DFT results

ZnGaAlS4 (space group No. 82) (+2.4% (001) biaxial strain) was studied in MACE-MPA-0 (machine-learned potential), where its volume equals 22.1 Å³/atom. Within PBEsol, Ag2ZnGa2S5 (space group No. 8) (-1% (001) biaxial strain) is found to have an energy relative to the unstrained cell of 1.161 meV/atom and a mean in-plane stress, positive in tension of -0.836 GPa. Co2S (space group No. 63) (4 GPa) was studied in rev-vdW-DF2, where its density of states within about 0.2 eV of the Fermi level equals 1.000 states/eV per atom. Within LDA, TiNbSi4 (space group No. 22) (uniaxially strained by -3.6% along [010]) is found to have a density of states within about 0.2 eV of the Fermi level of 0.260 states/eV per atom. hexagonal tantalum diboride (uniaxially strained by -1% along [0001]) was studied in r2SCAN, where its lattice constant a equals 3.103 Å, its lattice constant c equals 3.275 Å, its density equals 12.32 g/cm³, its mean distance to the nearest neighbour equals 2.003 Å, its shortest distance from Ta to its first shell of neighbours equals 2.427 Å and its longest distance from Ta to its first shell of neighbours equals 2.427 Å. In experiments on unstrained TaB2 (AlB2 type, P6/mmm), a = 3.08, c = 3.27 Å. In experiments on unstrained TaB2 (P6/mmm), the density is 12.58 g/cm³. PtGe3Ni2Si3 (space group No. 38) (4 GPa) was studied in r2SCAN, where its longest distance from Ni to its first shell of neighbours equals 2.766 Å and its change in volume equals -3.780 %. Within HSEsol, Ta2RuAl3 (space group No. 194) is found to have a density of states within about 0.4 eV of the Fermi level of 0.473 states/eV per atom. K4LiCuAsP (space group Cm) was studied in LC-ωPBE, where its theoretical smallest direct gap equals 6.472 eV. Sr2OTe (space group No. 129) (4 GPa) was studied in evGW0@r2SCAN, where its theoretical band gap equals 3.24 eV. Within PBEsol, karrooite (magnesium dititanate) (space group No. 63) is found to have a volume of 11.3 Å³/atom. In experiments on it, the volume is 11.37 Å³/atom (diffraction). Within r2SCAN, Sc2SbSe (space group No. 166) (-3.6% (11-20) biaxial strain) is found to have a lattice constant a of 3.922 Å, a lattice constant c of 19.06 Å, a density of 5.532 g/cm³, a mean distance to the nearest neighbour of 2.704 Å, a shortest distance from Se to its first shell of neighbours of 2.672 Å and a longest distance from Se to its first shell of neighbours of 2.781 Å. Within r2SCAN, WMo2O6 (space group No. 21) (remark: doubtful: it includes the strain energy of another functional's geometry) is found to have an energy of formation of -1.56 eV/atom. YScCTe (space group No. 186) was studied in HSE06, where its energy of formation equals -1.04 eV/atom. Within PBEsol, B7N5P2 (space group R3m) (+1.5% biaxial strain in the (11-20) plane, other dimensions held) is found to have a density of states within about 0.4 eV of the Fermi level of 0.072 states/eV per atom, an energy relative to the unstrained cell of 7.399 meV/atom and a mean in-plane stress, positive in tension of 10.73 GPa. Within SevenNet-0 (machine-learned potential), Rh4Ni3 (space group No. 8) (2.5 GPa) is found to have a volume of 12.9 Å³/atom. TaCu3 (space group No. 59) was studied in WC (remark: doubtful: it includes the strain energy of another functional's geometry), where its energy of formation equals 0.08 eV/atom.